Pb2CGe [P3m1] by PET-MAD-S 1.6 (machine-learned potential) → shear modulus (Hill average) 23.40 GPa, Young's modulus (Hill average) 61.48 GPa, elastic constant C11 84.51 GPa, elastic constant C12 37.32 GPa, elastic constant C13 37.61 GPa, elastic constant C33 103.3 GPa
HgZnSeS [Cc] by HSE → mean distance from S to its 4 nearest neighbours 2.464 Å, mean distance from Se to its 4 nearest neighbours 2.565 Å
gadolinium iridium silicide (GdIrSi3) [I4mm] by HSE (remark: without LO-TO splitting) → highest zone-center phonon 425 cm-1
ordered Ge0.875Si0.125 [Cm], +4.5% [100]/[010] shear strain by HISS+SOC → computed band gap 0.85 eV
TiTa2Ru5Al2 intermetallic [P4/mmm] by GGA-PBEsol (remark: without LO-TO splitting) → highest zone-center phonon 396 cm-1
lead scandium ruthenium oxide (PbSc2RuO6) [R3], (0001) in-plane biaxial strain of +1% by SevenNet-l3i5 (machine-learned potential) → lowest optical phonon at the zone centre (negative if imaginary) 81.48 cm⁻¹
germanium tetrafluoride (GeF4) [I-43m], 2 GPa by HSE06+D3 (remark: doubtful: two programs disagree under rVV10) → change in volume -13.85 %
Mg2Ge2PN3 [C2] by GGA-PBEsol → shear modulus (Hill average) 56.56 GPa, Young's modulus (Hill average) 146.3 GPa, highest zone-centre vibration of the computed cell 676.7 cm⁻¹, energy of mixing from MgGeP2 and MgGeN2 in the I-42d structure 121.5 meV/atom, Poisson's ratio (Hill average) 0.293, longitudinal speed of sound in a polycrystal 6.929 km/s
NaCl-type calcium telluride by r²SCAN → volume 32.6 Å³/atom [observed: volume 31.93 Å³/atom (diffraction)]
Zr3Ti3Te4 [Amm2] by HSE06+D3(BJ) (remark: doubtful) → density of states within about 0.2 eV of the Fermi level 0.300 states/eV per atom
Ba4PBiO [I4mm], +2.25% [100]/[001] shear strain by SevenNet-l3i5+D3(BJ) (machine-learned potential) → lowest optical phonon at the zone centre (negative if imaginary) 34.27 cm⁻¹
CsK2OI [P4/mmm] by r²SCAN+D4 → volume 33.5 Å³/atom
CsK4H5 [C2/m] by r²SCAN → computed smallest direct gap 3.370 eV
ordered Si0.5Ge0.25Sn0.25 [R3m] by HSE12s → computed smallest direct gap 0.507 eV
MgCd3S3Se [P3m1], +1.2% biaxial strain in the (0001) plane by r²SCAN → strain normal to the (0001) plane -1.121 %
Y3ZrO [Pm-3m] by r²SCAN → electron-phonon coupling constant λ 0.506, electrons' mean free path at 300 K 2.956 nm
Ru3Co2Al5 intermetallic [P2/m] by r²SCAN → resistivity at 300 K 9.6 μΩ cm
Ca2AsI [R3m] by MACE-MPA-0 (machine-learned potential) → formation energy -1.43 eV/atom
Ga4PAs2Sb [I-4] by GGA-PBEsol → volume 23.3 Å³/atom
hexagonal Pd2Ge [P-62m], +2% biaxial strain in the (0001) plane by r²SCAN → density of states within about 0.2 eV of the Fermi level 0.235 states/eV per atom, energy relative to the unstrained cell 4.889 meV/atom, mean in-plane stress, positive in tension 1.985 GPa
Sr3Ga2Se6 [I4/mmm] by SevenNet-0 (machine-learned potential) → elastic constant C11 44.18 GPa, elastic constant C12 48.41 GPa, elastic constant C13 28.43 GPa, elastic constant C33 74.15 GPa, elastic constant C44 8.71 GPa
MgCdSTe [R3m], -1% biaxial strain in the (0001) plane by r²SCAN → volume 28.4 Å³/atom
SrZn4Si3 [P4/mmm] by PET-OMat-S (machine-learned potential) → shear modulus (Hill average) 39.57 GPa, Young's modulus (Hill average) 98.60 GPa, elastic constant C11 109.5 GPa, elastic constant C12 40.26 GPa, elastic constant C13 40.88 GPa, elastic constant C33 119.3 GPa
In2GaAsPSb [Cm] by GGA-PBEsol → lowest optical phonon at the zone centre (negative if imaginary) 45.57 cm⁻¹
tantalum cobalt silicide (Ta4CoSi) [I422] by LDA → density of states within about 0.4 eV of the Fermi level 0.822 states/eV per atom
ordered Hg0.5Cd0.5Se [Cm], using the HgCdS2 cell parameters by r²SCAN0 → computed band gap 1.84 eV
SnSTe [I2_12_12_1] by HSE → lattice constant a 6.105 Å, lattice constant b 6.726 Å, lattice constant c 10.50 Å, density 4.287 g/cm³, mean distance to the nearest neighbour 2.531 Å, shortest distance from Te to its first shell of neighbours 2.741 Å
germanium disulfide (GeS2) [I-42d], (001) in-plane biaxial strain of +1.5% by HISS → computed band gap 4.38 eV [observed: unstrained GeS2 (amorphous): optical gap 3.07 eV (298 K, Tauc gap)]
PdInNiSn2 intermetallic [P3m1] by GGA-PBEsol (remark: without LO-TO splitting) → highest zone-center phonon 169 cm-1
Cs2HgIBr3 [Immm] by optB88-vdW → formation energy -1.45 eV/atom
ordered Sc0.5Al0.5N [P3m1], 5 GPa by G0W0+BSE → binding energy of the lowest direct exciton 0.393 eV, energy of the lowest bright exciton 4.514 eV, refractive index at 589 nm with excitons 2.351
BeCd2SeTe2 [Imm2] by GGA-PBEsol (remark: doubtful) → static dielectric constant 11.6